Computed values

PBEsol gives AlBN$_2$ in No. 115 (biaxially strained by +2% in the (110) plane) a mean atomic volume of 8.2 A^3/atom.

BLYP predicts that β-lead fluoride (biaxially strained by +3% in the (111) plane) has a mean atomic volume of 18.7 A^3/atom. Experiment gives unstrained PbF2 (Fm-3m) a volume of 18.02 Å³/atom (diffraction).

PET-OMAD-S (machine-learned potential) gives Si$_2$VW in No. 25 a mean atomic volume of 13.8 A^3/atom.

PBEsol predicts that As$_2$Hf$_2$S in No. 164 has a mean atomic volume of 21.1 A^3/atom.

rigid-ion Morse (force field) predicts that Ba$_2$O$_6$SnTi in No. 123 has a mean atomic volume of 13.4 A^3/atom.

PBEsol predicts that CdSTe$_4$ in No. 31 has a mean atomic volume of 30.9 A^3/atom.

WC predicts that KLaS$_6$Sn$_2$ in No. 123 has a mean atomic volume of 25.2 A^3/atom.

PET-OMat-S (machine-learned potential) gives Ni$_2$PdPt in No. 47 a mean atomic volume of 13.3 A^3/atom.

r²SCAN predicts that dyscrasite (Ag$_3$Sb) in No. 25 (biaxially strained by +1% in the (100) plane) has a mean atomic volume of 19.8 A^3/atom. In experiments on unstrained Ag3Sb (Pmm2), the volume is 18.93 Å³/atom (diffraction).

PBEsol predicts that Cu$_4$Fe$_3$In in No. 47 has a mean atomic volume of 12.4 A^3/atom.

Stillinger-Weber (force field) gives CdHgSe$_2$ in No. 156 a mean atomic volume of 27.9 A^3/atom.

PET-OMat-S (machine-learned potential) gives Mg$_7$Se$_6$Te$_2$Zn in No. 38 a mean atomic volume of 28.2 A^3/atom.

PBE gives Fe$_3$Ge$_6$Mo$_3$Zr in No. 35 (remark: not the ground state) a mean atomic volume of 15.5 A^3/atom.

TPSS gives CrNbSi in No. 189 a mean atomic volume of 13.8 A^3/atom.

PET-OMat-S (machine-learned potential) predicts that W3Re in Immm (+0.8% uniaxial strain along [010]) has a mean atomic volume of 16.0 A^3/atom.

MACE-MPA-0+D3(BJ) (machine-learned potential) gives CdSe$_2$Zn in No. 160 a mean atomic volume of 25.7 A^3/atom.

MACE-MPA-0 (machine-learned potential) predicts that rock-salt CdS in Fm-3m (+1.5% biaxial strain in the (001) plane) has a mean atomic volume of 21.2 A^3/atom. In the lab, unstrained CdS (F-43m) shows a volume of 24.81 Å³/atom (diffraction).

PET-MAD-S 1.6 (machine-learned potential) predicts that B1 lead telluride (uniaxially strained by +0.5% along [001]) has a mean atomic volume of 35.3 A^3/atom. Measurements on unstrained PbTe (Fm-3m) find a volume of 33.61 Å³/atom (298 K, diffraction).

PW91+U gives kesterite-type CZTSe a mean atomic volume of 23.9 A^3/atom. Experimentally, Cu2ZnSnSe4 (I-42m) has a volume of 22.93 Å³/atom (diffraction).

rev-vdW-DF2 gives O$_2$SnZn in No. 36 (at 1 GPa) a mean atomic volume of 13.6 A^3/atom.

PBEsol predicts that AlGa$_5$N$_5$P in No. 156 (at 16 GPa) has a mean atomic volume of 11.4 A^3/atom.

PET-OMAD-S+D3(BJ) (machine-learned potential) predicts that cubic indium phosphide in No. 216 (biaxially strained by -0.5% in the (001) plane) has a mean atomic volume of 24.6 A^3/atom. In the lab, unstrained InP (F-43m) shows a volume of 25.41 Å³/atom (diffraction).

PBE predicts that InN$_2$Y in No. 139 has a mean atomic volume of 14.0 A^3/atom.

r²SCAN gives Ga$_2$InN$_7$Sc$_2$Y$_2$ in No. 44 a mean atomic volume of 12.0 A^3/atom.

PBE gives MgTi in No. 187 a mean atomic volume of 19.3 A^3/atom.

PBE gives NbO$_8$Ti$_2$V in No. 35 a mean atomic volume of 10.9 A^3/atom.

PET-OMAD-S (machine-learned potential) predicts that ScInAl2As4 in P3m1 (-1.5% biaxial strain in the (0001) plane) has a mean atomic volume of 24.9 A^3/atom.

PET-MAD-S 1.6 (machine-learned potential) predicts that Co$_4$NbTi in No. 216 (biaxially strained by +1.5% in the (110) plane) has a mean atomic volume of 12.3 A^3/atom.

CHGNet 0.3.0 (machine-learned potential) predicts that potassium metaantimonate (KSbO$_3$) in No. 148 has a mean atomic volume of 16.1 A^3/atom. When it is measured, the volume is 15.11 Å³/atom (diffraction).

r2SCAN+rVV10 gives baddeleyite-type titanium dioxide in No. 14 a mean atomic volume of 9.6 A^3/atom. When it is measured, the volume is 8.68 Å³/atom (diffraction).

PET-OMAD-S (machine-learned potential) predicts that Al$_2$Ga$_2$GeO$_8$ in No. 12 (at 3 GPa) has a mean atomic volume of 10.1 A^3/atom.

LDA gives CuRh in No. 65 (at 12 GPa) a mean atomic volume of 12.0 A^3/atom.